Simulation summary

Compound  Symmetry  System  Functional  V/N [A^3/atom]  experiment
Cs2TiCl3Br3  R3m  at 1.5 GPa  PET-OMAD-S (machine-learned potential)  28.6  -
ordered Mo0.875W0.125  Im-3m  under uniaxial strain of -3% in the [001] direction  EAM (force field)  15.5  -
MgSn2Cd2S5  Imm2  under biaxial strain of -0.8% in the (010) plane  PET-OMat-S (machine-learned potential)  21.7  -
Pb2TiTaO6  P4/mmm  under uniaxial strain of +1.6% in the [110] direction  DFT (LDA)  12.5  -
MgCo4O5  I-4  -  rigid-ion Morse (force field)  12.0  -
TiW4  C2/m  under uniaxial strain of -2.25% in the [010] direction  PET-OMat-S (machine-learned potential)  16.0  -
ordered Hf0.4Zr0.6O2  R-3m  -  SevenNet-l3i5 (machine-learned potential)  11.2  -
LuYAl2O6  P4/mmm  P = 6 GPa  DFT-PBEsol  9.7  -
PbAl  R-3m  -  PET-OMat-S (machine-learned potential)  25.8  -
CaPbTi2O6  P4mm  -  DFT-r2SCAN  12.2  -
SnGe2S3  Cm  -  DFT-PBE  23.6  -
HfSnGe3SiN8  Pm  -  DFT-PBE  13.7  -
TaTe2  P63/mmc  -  PBE+D3(BJ)  25.0  TaTe2 (C2/m): volume 26.32 Å³/atom (diffraction)
rock-salt NaBr  Fm-3m  -  PBE+D3(BJ)  25.7  volume 26.64 Å³/atom (diffraction)
Mg3Zn3SSe5  Cm  -  DFT-PBE  24.6  -
Si2Ni  Fm-3m  -  MACE-MPA-0 (machine-learned potential)  13.5  volume 13.17 Å³/atom (diffraction)
ScIn2GaN4  Cm  P = 5 GPa  PET-OMAD-S (machine-learned potential)  13.6  -
MnSe  R-3m  at 4 GPa  PET-OMat-S (machine-learned potential)  18.3  MnSe (P63mc) at ambient pressure: volume 24.70 Å³/atom (diffraction)
HfZrW2Mo2  Imm2  at 3 GPa  DFT-r2SCAN  18.0  -
ordered ZnS0.875Se0.125  Pm  under uniaxial strain of +1.5% in the [010] direction  PET-MAD-S 1.6+D3(BJ) (machine-learned potential)  19.8  -
sodium disilicate  P4/mmm  under biaxial strain of -0.5% in the (100) plane  DFT-r2SCAN  9.5  unstrained Na2Si2O5 (P21/c): volume 12.80 Å³/atom (diffraction)
YSn3  Fm-3m  P = 1 GPa  DFT (LDA)  25.9  -
HgZnSSe  R3m  under uniaxial strain of -1.2% in the [0001] direction  DFT-PBE  25.0  -
Au5Cu3Sn8  C2/m  +1.5% biaxial strain in the (001) plane  DFT-PBE  22.4  -